DFT results

Ti2CrB2 (P4/mbm) by r²SCAN => formation energy per atom -0.7 eV/atom
O1-nickel dioxide by r2SCAN+U => formation energy per atom -0.7 eV/atom
RbMo3S3 (#176) by r2SCAN+rVV10 => theoretical density 5.10 g/cc, decomposition energy (negative if stable) -45 meV per atom, cohesive energy 4.96 eV/atom
Y6IrSe5 (#12) by r2SCAN+rVV10 => theoretical density 6.37 g/cc, decomposition energy (negative if stable) -59 meV per atom, cohesive energy 5.83 eV/atom, electronic density of states at the Fermi level N(EF) 0.58 per eV per atom
WTe3O12 (P-1) by Boltzmann equation in the hybrid HSE06 => off-diagonal fraction κOD/κL at 300 K from phonon Boltzmann transport at the HSE06 level 1.46 %, κL anisotropy (max/min) at 300 K from the HSE06 phonon BTE 1.33, phonon thermal conductivity κph in the direction where it is lowest, from the Boltzmann equation with HSE06 at 300 K 26.25 W/(m K), average phonon linewidth-to-frequency ratio at 300 K from the Boltzmann transport equation with HSE06 0.95 %, average lattice thermal conductivity at 300 K from the Boltzmann transport equation (HSE06) 29.99 W/(m K), κl,avg (HSE06, T = 300 K, grain size 20 nm) 8.38 W/(m K)
PbPtTe (#198) by r2SCAN+rVV10 => magnetic moment 0.0 μB/atom
Rb2CdSnS4 (#121) by HSEsol, of the electrons alone, at long wavelengths => birefringence Δn 0.250, index of refraction 2.085
Li4Cr5Ti3O16 (#10) by r2SCAN+U (remark: the magnetic order is undecided) => site magnetic moment (max.) 2.40 μB, μ_0M_s 0.08 T, min(E_non-FM) − EFM -2 meV per magnetic atom
Hf2NbAl (#63) by the bands' velocities (r2SCAN, with PBEsol's spin-orbit correction) => r²SCAN intraband plasma frequency with spin-orbit coupling correction, if any 2.67 eV
BiAsSe3 (#62) by HSE06+D3 => computed Eg 1.1 eV
In2SiO5 (#141) by r²SCAN => maximum directional lattice thermal conductivity at 300 K from the Boltzmann transport equation with r2SCAN 12.34 W/(m K)
scheelite-type CaMoO4 (I41/a) by r²SCAN => average volume per atom 13 A^3/atom; vs measured: volume = 12.98 Å³/atom (diffraction)
Sc2InAl2 (#65) by r2SCAN, at 300 K with vibrations => phonon-corrected volume V at 300 K from the r2SCAN meta-GGA 20.11 A^3/atom
ordered Bi2Te1.5S1.5 (#160) by HSE06+D3 => computed Eg 0.6 eV; vs measured: Bi2Te1.5S1.5 (alloy, R-3m): band gap = 0.2 eV (ARPES at 10-80 K)
BaAgTeF (P4/nmm) by r2SCAN+rVV10 => theoretical density 6.65 g/cc, decomposition energy (negative if stable) -57 meV per atom, cohesive energy 4.41 eV/atom
LaMgGaO4 (#62) by DD-r2SCANH with spin-orbit coupling => excess of the smallest direct bandgap over the fundamental bandgap at the DD-r2SCANH level 0.05 eV